DFT results

formula  space group  case  experiment  theory  remark  volume [Å³/atom]
M'-yttrium tantalate  -  -1% (100) biaxial strain  unstrained YTaO4 (P2/c): volume = 12.25 Å³/atom (diffraction)  PET-MAD-S 1.6+D3(BJ) (machine-learned potential)  -  12.0
LaGa3B4O12  R32  -  -  DFT-PBE  -  10.3
cubic sodium tungstate  -  -  volume = 13.59 Å³/atom (298 K, diffraction)  DFT-PBE  -  14.0
ordered Sn0.1Si0.9  I-4m2  -  -  DFT-PBE  -  21.8
Be3HgS2Te2  R3m  -  -  MACE-MPA-0 (machine-learned potential)  -  21.7
Sc3In3AlN7  Cm  -  -  MACE-MPA-0 (machine-learned potential)  -  11.7
cesium hafnium iodide (Cs2HfI6)  Fm-3m  -  volume = 43.46 Å³/atom (diffraction)  DFT-PBE  doubtful  48.1
ordered Ta0.5Nb0.5Co3  P4/mmm  -1% uniaxial strain parallel to [100]  -  MACE-MPA-0 (machine-learned potential)  -  12.1